HfWO5 (Pmn21)
functional: HSE06@PBE
calculated direct band gap: 2.594 eV

B1 InN
functional: revPBE
volume: 13 Å^3/atom
observed: InN (P63mc): volume = 15.39 Å³/atom (diffraction)

Re (#194), +1% uniaxial deformation along [0001]
functional: GGA-PBE
near-Fermi-level density of states (DOS, window half-width ≈ 0.2 eV): 0.720 states/eV per atom
average Fermi velocity: 5.390 10⁵ m/s
strain-induced change in total energy: 2.502 meV/atom
longitudinal stress in uniaxial tension (+) or compression (−): 5.452 GPa

Mo2N (#141), biaxial ε∥ = +1%, (001) plane
functional: r2SCAN meta-GGA
perpendicular strain ε⊥ along the (001) normal: -1.047 %

cubic SnCsBr3 (#221)
functional: r2SCAN meta-GGA
density: 4.091 g/cm^3
average distance from each atom to its closest neighbor: 3.163 Å
cell length a: 5.843 Å
average of the 6 shortest interatomic distances from the Sn site: 2.921 Å
observed: a = 5.802 Å (powder X-ray diffraction)

Nb2Hf2CN3 (#6), biaxial ε∥ = +1.5%, (001) plane
functional: DFT-LDA
near-Fermi-level density of states (DOS, window half-width ≈ 0.2 eV): 0.286 states/eV per atom

ZnSiN2 (P3m1)
functional: GGA-PBE
heat of formation: -0.4 eV atom⁻¹

ordered AlAs0.75Sb0.25 (#160), biaxial ε∥ = +1%, (0001) plane
functional: PET-OMAD-S (machine-learned potential)
remark: without LO-TO splitting
highest optical phonon frequency at Γ: 358 cm-1

H12CuGeN2O6 (#2)
functional: HSE06 hybrid DFT
total magnetic moment per atom: 0.0 μ_B/atom

ordered ZnSe0.25Te0.75 (#160)
functional: GGA-PBE
calculated direct band gap: 0.541 eV

NiCo2Ir (#123)
functional: PET-OMat-S (machine-learned potential)
remark: not the ground state
elastic stiffness c44: 156.7 GPa
Poisson's ratio (Hill): 0.207
longitudinal sound speed in the polycrystalline material: 4.860 km/s
transverse wave speed cT in a polycrystalline solid: 2.955 km/s
Debye temperature from elastic constants: 426.0 K

NiGd2Er (#62)
functional: PBE+U
cell length a: 6.919 Å
b: 9.733 Å
unit-cell parameter c: 6.307 Å